First-principles data

- Y3PdAg2 (No. 164), Pt dopant on a Pd site, 1 in 6: r2SCAN lattice constant a 5.056 Å, lattice constant c 6.214 Å, mean distance from the doped site to its 8 nearest neighbours 3.054 Å, change in volume per atom -0.157 %
- B8 AlP, Ir dopant on an Al site, 2.78% Ir: r2SCAN lattice constant a 3.601 Å, lattice constant c 5.682 Å, mean distance from the doped site to its 6 nearest neighbours 2.465 Å, change in volume per atom -0.251 %
- La4SiAs2Se (P2/m), Bi substituting for Si, 1 in 4: r2SCAN lattice constant a 7.625 Å, lattice constant b 4.401 Å, lattice constant c 7.618 Å, mean distance from the doped site to its 6 nearest neighbours 3.220 Å, change in volume per atom 1.371 %
- In2S3 (Fddd): r2SCAN lattice constant a 7.537 Å, lattice constant b 10.77 Å, lattice constant c 22.73 Å, density 4.690 g/cm³, mean distance to the nearest neighbour 2.578 Å, shortest distance between two atoms 2.569 Å; vs expt.: In2S3 (β, I41/amd): density = 4.61 g/cm³
- Sr3ZnPtO6 (No. 167), B dopant on a Zn site, 1 in 4: r2SCAN lattice constant a 9.682 Å, lattice constant c 11.22 Å, mean distance from the doped site to its 6 nearest neighbours 1.914 Å, change in volume per atom 0.120 %
- Hf4ZnN3 (P63/mmc), F substituting for N (site 2 of 2), 1 in 18: r2SCAN lattice constant a 3.217 Å, lattice constant c 24.33 Å, mean distance from the doped site to its 6 nearest neighbours 2.438 Å, change in volume per atom 0.779 %
- K2LiInAs2 (No. 64): HSE06 lattice constant a 12.89 Å, lattice constant b 15.66 Å, lattice constant c 6.396 Å, density 3.599 g/cm³, mean distance to the nearest neighbour 2.948 Å, shortest distance between two atoms 2.703 Å; vs expt.: a = 12.853, b = 15.514, c = 6.392 Å (diffraction, on the paper's own axes)
- MgPtPdAg (No. 47): r2SCAN lattice constant a 3.850 Å, lattice constant b 4.013 Å, lattice constant c 4.084 Å
- Nb2WMoSe8 (No. 187), Bi dopant on a Nb site, 1 in 6: r²SCAN+D3(BJ) lattice constant a 3.418 Å, lattice constant c 25.91 Å, mean distance from the doped site to its 6 nearest neighbours 2.836 Å, change in volume per atom 2.759 %
- K2PdF4 (No. 123): r2SCAN lattice constant a 6.085 Å, lattice constant c 3.435 Å
- Rh2CoAl3 (P4/mmm): PBEsol lattice constant a 2.933 Å, lattice constant c 8.741 Å, density 7.635 g/cm³, mean distance to the nearest neighbour 2.518 Å, shortest distance between two atoms 2.477 Å
- PdAgZn2 (Fm-3m): r2SCAN lattice constant a 6.166 Å, density 9.775 g/cm³, mean distance to the nearest neighbour 2.670 Å, shortest distance between two atoms 2.670 Å